First-principles data

## SnSiO4 (P-3m1)
rigid-ion Morse (force field) results
volume: 22 Å³ per atom

## C5 Si4 Sn1 (R3m, No. 160)
GGA-PBEsol results
hole mass (harmonic mean over directions): 0.576 m_e

## Ge6 Ir7 Ti4 (Im3̄m, No. 229)
PW91 results
remark: doubtful: it includes the strain energy of another functional's geometry
formation energy: -0.6 eV per atom

## Cr1 Ge1 Te3 (R3̄, No. 148), -2% (0001) biaxial strain
SevenNet-l3i5+D3(BJ) (machine-learned potential) results
energy relative to the unstrained cell: 5.757 meV/atom
mean in-plane stress, positive in tension: -1.776 GPa

## Ni6 Pt1 Ru1 (Pmm2, No. 25)
GGA-PBEsol results
volume: 11 Å³ per atom

## cubic perovskite potassium lead tribromide
BLYP results
electron effective mass: 0.22 electron masses

## Hf1 S6 Ti1, two-dimensional structure
DFT-LDA results
calculated band gap: 0.4 eV

## Bi1 O6 Pb2 Ta1 (Amm2, No. 38), +1% (001) biaxial strain
MACE-MPA-0 (machine-learned potential) results
energy relative to the unstrained cell: 1.145 meV/atom
mean in-plane stress, positive in tension: 1.023 GPa

## Ge1 O8 Si3 (Cmmm, No. 65), +1.5% (001) biaxial strain
GGA-PBEsol results
longest distance from Si to its first shell of neighbours: 1.885 Å
strain normal to the (001) plane: -0.760 %

## C1 N1 Ti1 W1 (R3m, No. 160), under an applied pressure of 6 GPa
r2SCAN meta-GGA results
density of states within about 0.2 eV of the Fermi level: 0.309 states/eV per atom
mean Fermi velocity: 6.621 10⁵ m/s

## TaSe2, sheet, +2% uniaxial strain in its plane, at right angles to a shortest lattice vector, other dimensions held
PW91 results
density of states within about 0.2 eV of the Fermi level: 0.800 states/eV per atom

## Cl1 Cu2 Li2 N1 (Immm, No. 71), +1.5% (010) biaxial strain
r2SCAN meta-GGA results
remark: doubtful
electron effective mass: 0.67 electron masses

## Ge3 Ni3 Pd1 Si1 (Pm, No. 6)
GGA-PBE results
volume: 14 Å³ per atom

## K6 Mn1 O4 (P6₃mc, No. 186), magnetic ordering: ferromagnetic
r2SCAN meta-GGA results
volume: 19 Å³ per atom

## L10 FeNi (P4/mmm), -1% biaxial strain in the (001) plane
PET-OMat-S (machine-learned potential) results
energy relative to the unstrained cell: 1.611 meV/atom
mean in-plane stress, positive in tension: -2.351 GPa

## In1 N5 Sc4 (C2/m, No. 12), +2% (001) biaxial strain
SevenNet-l3i5 (machine-learned potential) results
volume: 12 Å³ per atom

## cooperite (platinum(II) sulfide), -1% (001) biaxial strain
GGA-PBEsol results
lowest optical phonon at the zone centre (negative if imaginary): 107.1 cm⁻¹

## Co1 O4 V1 (Cmmm, No. 65)
GGA-PBEsol results
formation energy: -1.8 eV per atom

## Mo1 Si4 Ta1 Ti2 (Pmm2, No. 25)
PET-OMAD-S (machine-learned potential) results
bulk modulus: 164 GPa

## Al2 Mo1 (Fm3̄m, No. 225)
GGA-PBE results
lowest optical phonon at the zone centre (negative if imaginary): 259.9 cm⁻¹

## Al1 Ga2 N3 (Cc, No. 9)
HSE06 hybrid DFT results
calculated band gap: 3.8 eV
expt.: Al1 Ga2 N3 (alloy, P63mc): band gap 4.09 eV (film, photoluminescence peak)

## strontium chromate (I4₁/amd, No. 141), with the lattice vectors of CaCrO₄
GGA-PBEsol results
remark: without LO-TO splitting
highest zone-center phonon: 991 cm⁻¹
expt.: unstrained SrCrO4 (P21/c): highest zone-centre phonon 970 cm⁻¹ (single crystal, Raman spectroscopy)

## Al1 N2 Sc1 (P4/mmm, No. 123), -1% (110) biaxial strain
PET-OMat-S (machine-learned potential) results
energy relative to the unstrained cell: 2.925 meV/atom
mean in-plane stress, positive in tension: -4.640 GPa

## N1 Nb1 Ta1 (Cm, No. 8), +1.5% (001) biaxial strain
GGA-PBEsol results
density of states within about 0.2 eV of the Fermi level: 0.370 states/eV per atom
energy relative to the unstrained cell: 7.953 meV/atom
mean in-plane stress, positive in tension: 6.851 GPa